First-principles data

With PET-MAD-S 1.6 (machine-learned potential), we obtain for CNZr2 [P4/mmm] (1 + 1 superlattice) a volume of 12.6 Å³ per atom.
With r2SCAN meta-GGA, we obtain for Ba2Ge4NiPtRu2 [P-4m2] (2 + 2 superlattice) a formation energy of -0.62 eV per atom.
With DFT (PBEsol), we obtain for RbCuC2 [P4/mmm] an onset of strong absorption (10 per μm) of 2.044 eV, a refractive index at 193 nm of 1.655 and an extinction coefficient at 193 nm of 0.488.
Calculations on Cr4AlGa [P4/mmm] (1 + 1 superlattice) with r2SCAN meta-GGA (remark: doubtful) yield a density of states within about 0.4 eV of the Fermi level of 0.324 states/eV per atom, a shear modulus (Hill average) of 107.5 GPa, a largest spin moment on one atom of 2.618 μB, a Poisson's ratio (Hill average) of 0.116, a longitudinal speed of sound in a polycrystal of 6.277 km/s and a transverse speed of sound in a polycrystal of 4.138 km/s.
Calculations on CuAgAlFeS4 [P2] (2 + 2 superlattice) with SevenNet-l3i5 (machine-learned potential) (remark: not the ground state) yield a shear modulus (Hill average) of 17.83 GPa, a Young's modulus (Hill average) of 48.84 GPa, a Poisson's ratio (Hill average) of 0.370, a longitudinal speed of sound in a polycrystal of 4.683 km/s, a transverse speed of sound in a polycrystal of 2.130 km/s and an elastic Debye temperature of 262.5 K.
With r2SCAN meta-GGA, we obtain for Ag2GeSTe2 [Cmc2_1] a volume of 27.9 Å³ per atom.
With MACE-MPA-0 (machine-learned potential), we obtain for NaS2Sc [P3m1] a formation energy of -1.74 eV per atom.
Calculations on ordered TiWS2.5Se1.5 [Cm] with DFT-LDA yield a density of states within about 0.4 eV of the Fermi level of 0.560 states/eV per atom.
With r2SCAN meta-GGA, we obtain for MnFeCo6Ga4 [Cmmm] (2 + 2 superlattice) (remark: doubtful: it includes the strain energy of another functional's geometry) a formation energy of -0.22 eV per atom.
With SCAN, we obtain for ordered In0.5Al0.5Sb [P6_3mc] (remark: doubtful: it includes the strain energy of another functional's geometry) a formation energy of 0.03 eV per atom.
Calculations on a 2D sheet of ordered Ga0.5Al0.5Se0.5S0.5 with HISS yield a calculated smallest direct gap of 3.901 eV.
Calculations on MgPbSeTe [P6_3mc] with SG4 yield a hole mass (harmonic mean over directions) of 0.592 m_e.
Calculations on Sr2AuBi [Fm-3m] with HSE06 hybrid DFT yield a volume of 32.0 Å³ per atom.
With r2SCAN meta-GGA, we obtain for ordered Sn0.5Ge0.5Se2 [P222_1] (4 + 4 superlattice) a median energy of the optical transitions of 4.960 eV.
With HSE12s, we obtain for ordered Pd2AgZn0.5Hg0.5 [Pmma] (2 + 2 superlattice) a volume of 16.2 Å³ per atom.
With PET-MAD-S 1.6 (machine-learned potential), we obtain for AgF5K2 [P4/mmm] a shear modulus (Hill average) of 4.34 GPa, a Young's modulus (Hill average) of 12.27 GPa, an elastic constant C11 of 39.04 GPa, an elastic constant C12 of 7.13 GPa, an elastic constant C13 of 17.67 GPa and an elastic constant C33 of 64.72 GPa.
With r2SCAN meta-GGA, we obtain for ordered Cu2GeSe1.5S1.5 [Pmm2] (1 + 1 superlattice) a mean distance from Se to its 4 nearest neighbours of 2.412 Å.
With HSE06 hybrid DFT, we obtain for BaEuGeSi3Zn4 [Cm] (2 + 2 superlattice) a density of states within about 0.4 eV of the Fermi level of 0.153 states/eV per atom, a spin polarisation near the Fermi level of 9.79 % and a largest spin moment on one atom of 6.973 μB.
With r2SCAN meta-GGA, we obtain for cubic Laves phase Cr2Ta a density of states within about 0.4 eV of the Fermi level of 0.955 states/eV per atom.
With PET-OMat-S (machine-learned potential), we obtain for MnNi2Pd2Cu3 [P4/mmm] (2 + 2 superlattice) (remark: not the ground state) a volume of 12.6 Å³ per atom.
With DFT (PBEsol), we obtain for FeRuTa6 [C2/m] (2 + 2 superlattice) a volume of 16.1 Å³ per atom.
With TM, we obtain for ordered HfTa0.5Nb0.5Cr4 [P-4m2] (2 + 2 superlattice) a density of states within about 0.4 eV of the Fermi level of 0.713 states/eV per atom.
Calculations on Se4WZr [Cm] with GFN1-xTB (tight binding) (remark: doubtful: it relaxed to a cell whose proportions differ from the given one's by over 8%) yield a volume of 21.1 Å³ per atom.
Calculations on CrAs2 [P63/mmc] with PBEsol+DMFT yield a largest lasting moment of a d shell in the paramagnet of 0.198 μB, a largest instantaneous moment of a d shell of 2.018 μB and a mass enhancement of the quasiparticles of 1.367.
Calculations on IrO3Sr [Cmcm] with HSE06 hybrid DFT yield a volume of 12.2 Å³ per atom.
Calculations on β-carborundum with AFQMC yield a volume of 10.4 Å³ per atom. Experimentally, it has a volume of 10.35 Å³/atom (diffraction).
With vdW-DF3-opt1, we obtain for VCr2 [Fd-3m] a density of states within about 0.4 eV of the Fermi level of 1.243 states/eV per atom.
Calculations on ordered SrAgBiSe1.5S1.5 [P-1] (2 + 2 superlattice) with DFT (PBEsol) yield a volume of 25.2 Å³ per atom.
With SevenNet-0 (machine-learned potential), we obtain for Co2SiY [Cmcm] a shear modulus (Hill average) of 52.30 GPa, a Young's modulus (Hill average) of 140.1 GPa, a Poisson's ratio (Hill average) of 0.340, a longitudinal speed of sound in a polycrystal of 5.869 km/s, a transverse speed of sound in a polycrystal of 2.893 km/s and an elastic Debye temperature of 387.0 K.
With r2SCAN meta-GGA, we obtain for BeCdMgSSe2 [Pmm2] (1 + 1 superlattice) an electron effective mass of 0.22 electron masses.
With DFT-LDA, we obtain for Al2CoFeIr2Mn2 [P-4m2] a density of states within about 0.4 eV of the Fermi level of 0.755 states/eV per atom, a spin polarisation near the Fermi level of 72.73 % and a largest spin moment on one atom of 2.835 μB.
Calculations on Hf2Sn [I4/mcm] with DFT (PBEsol) yield a formation energy of -0.36 eV per atom.